| crystal | symmetry | case | theory | average volume per atom [Å^3/atom] | measured |
|---|---|---|---|---|---|
| AuBr2ClK2Rb2 | P2/m, no. 10 | +2.4% biaxial strain in the (001) plane | DFT-HSE06 | 40.2 | - |
| RbZn4P3 | R-3m | - | DFT-PBEsol | 20.1 | RbZn4P3 (P4/mmm): volume = 20.74 Å³/atom (200 K, diffraction) |
| Co4FePt | Pmm2, no. 25 | - | DFT (LDA) | 11.1 | - |
| C4H6N2S2Ge | Pmmn, no. 59 | - | SevenNet-0+D3(BJ) (machine-learned potential) | 12.1 | - |